Crystal; Symmetry; System; Functional; Remark; Result; measured
hexagonal ScInS2; P63/mmc; -0.5% biaxial strain in the (10-10) plane; PET-OMAD-S (machine-learned potential); -; "energy relative to the unstrained cell 0.391 meV/atom; mean in-plane stress, positive in tension -0.579 GPa"; -
monoclinic Ti2VMoC4; C2/m; -; optB88-vdW; -; density of states within about 0.2 eV of the Fermi level 0.416 states/eV per atom; -
CoAgCu2; P2/m; -; PBEsol; -; "density of states within about 0.2 eV of the Fermi level 0.832 states/eV per atom; mean Fermi velocity 3.109 10⁵ m/s; spin polarisation near the Fermi level -61.39 %; largest spin moment on one atom 1.465 μB"; -
orthorhombic CrRu3Al2; Cmmm; -; SOGGA11; doubtful; volume 13.3 Å³ per atom; -
monoclinic BaCaCu8As4; C2/m; -; r²SCAN; -; formation energy -0.39 eV per atom; -
1T-NbTe2; P-3m1; -2.4% uniaxial strain along [11-20]; r2SCAN+D3(BJ); -; volume 26.6 Å³ per atom; unstrained NbTe2 (C2/m): volume = 26.20 Å³/atom (diffraction)
cubic CoAuAl; F-43m; -; r²SCAN; not the ground state; formation energy 0.08 eV per atom; -
tetragonal ordered Hf0.5Ti2.5Ge2; P4/m; -; PET-OMat-S (machine-learned potential); -; "shear modulus (Hill average) 85.25 GPa; Young's modulus (Hill average) 208.7 GPa; elastic constant C11 260.9 GPa; elastic constant C12 60.03 GPa; elastic constant C13 79.49 GPa; elastic constant C33 183.0 GPa"; -
orthorhombic Ag3Cu; Pmmn; -; LDA; doubtful: it includes the strain energy of another functional's geometry; formation energy 0.11 eV per atom; -
cubic Na3ReH6; Fm-3m; -; r²SCAN; -; "density 3.767 g/cm³; mean distance to the nearest neighbour 1.985 Å; lattice constant a 7.723 Å; mean distance from the Na site to its first shell of neighbours 2.610 Å"; -
CdHfF6; R-3; -; PBEsol; -; volume 18.4 Å³ per atom; -
tetragonal CClN; I4mm; at 3 GPa; HSE06+D3; -; calculated band gap 6.24 eV; -
alpha-quartz SiO2; P3221; -; PBEsol; -; energy relative to the P3121 structure 0.00 meV/atom; -
rhombohedral ScGe3O6H3; R3m; -; SCAN; doubtful: it includes the strain energy of another functional's geometry; formation energy -1.48 eV per atom; -
Cs3InF6; I4/mmm; -; r²SCAN; -; volume 23.4 Å³ per atom; -
rhombohedral B5N2P2Sb; R3m; -; PBEsol; doubtful; density of states within about 0.2 eV of the Fermi level 0.138 states/eV per atom; -
monoclinic Cd2SnGeP3As; Pm; -; r²SCAN; -; "density 4.847 g/cm³; mean distance to the nearest neighbour 2.442 Å; lattice constant a 7.128 Å; lattice constant b 8.306 Å; lattice constant c 7.143 Å; β of the conventional cell 108.9 °"; -
monoclinic NbFe2Co8; C2/m; +3.6% shear strain between [010] and [100]; PET-OMat-S (machine-learned potential); -; "energy relative to the unstrained cell 5.289 meV/atom; shear stress 4.062 GPa"; -
tetragonal LaAlOSe2; P4/nmm; -; MACE-MPA-0 (machine-learned potential); -; volume 21.2 Å³ per atom; -
orthorhombic Fe5Co4Si3; Imm2; -; r²SCAN; -; "lattice constant a 3.938 Å; lattice constant b 11.82 Å; lattice constant c 5.570 Å; density 7.673 g/cm³; mean distance to the nearest neighbour 2.404 Å"; -
NaGaSi; P4/nmm; -; MACE-MPA-0 (machine-learned potential); -; "elastic constant C44 16.75 GPa; Poisson's ratio (Hill average) 0.260; longitudinal speed of sound in a polycrystal 4.079 km/s; transverse speed of sound in a polycrystal 2.322 km/s; elastic Debye temperature 278.9 K"; -
La2Pd2O7; Fd-3m; -; PBEsol; -; "elastic constant C44 87.80 GPa; Poisson's ratio (Hill average) 0.318; longitudinal speed of sound in a polycrystal 6.289 km/s; transverse speed of sound in a polycrystal 3.248 km/s; elastic Debye temperature 461.1 K"; -
tetragonal Li2CuAsS4; I-42m; -; MACE-MPA-0 (machine-learned potential); -; "shear modulus (Hill average) 17.63 GPa; Young's modulus (Hill average) 45.92 GPa; elastic constant C11 54.09 GPa; elastic constant C12 35.09 GPa; elastic constant C13 29.65 GPa; elastic constant C33 52.63 GPa"; -
orthorhombic GeSi4C; Imm2; +2.4% uniaxial strain along [010]; GFN1-xTB (tight binding); -; "energy relative to the unstrained cell 4.765 meV/atom; uniaxial stress, positive in tension 3.427 GPa"; -
simple hexagonal Sn; -; -; GFN1-xTB (tight binding); -; volume 22.4 Å³ per atom; Sn (I41/amd): volume = 27.05 Å³/atom (diffraction)
trigonal Pb2CdI6; P-31m; -; r2SCAN+rVV10; -; calculated band gap 2.56 eV; -
GdNiGe; P63/mmc; -; PET-OMat-S (machine-learned potential); doubtful: it relaxed to a cell whose proportions differ from the given one's by over 8%; "elastic constant C44 38.91 GPa; Poisson's ratio (Hill average) 0.350; longitudinal speed of sound in a polycrystal 3.756 km/s; transverse speed of sound in a polycrystal 1.806 km/s; elastic Debye temperature 226.0 K"; -
Ge5S2Se8; C2/m; on the lattice of Sn5S2Se8; rev-vdW-DF2; -; density of states within about 0.4 eV of the Fermi level 0.434 states/eV per atom; -
Sr3Cr2N8; R-3m; -; PBEsol; -; volume 14.5 Å³ per atom; -
Ti5NbIr6; Immm; -; r²SCAN; -; volume 15.0 Å³ per atom; -
tetragonal LiLuH4; I41/a; -; r²SCAN; -; formation energy -0.56 eV per atom; -
rhombohedral BaNbSb2; R-3m; -; HSE06; -; "density of states within about 0.2 eV of the Fermi level 0.608 states/eV per atom; mean Fermi velocity 3.708 10⁵ m/s"; -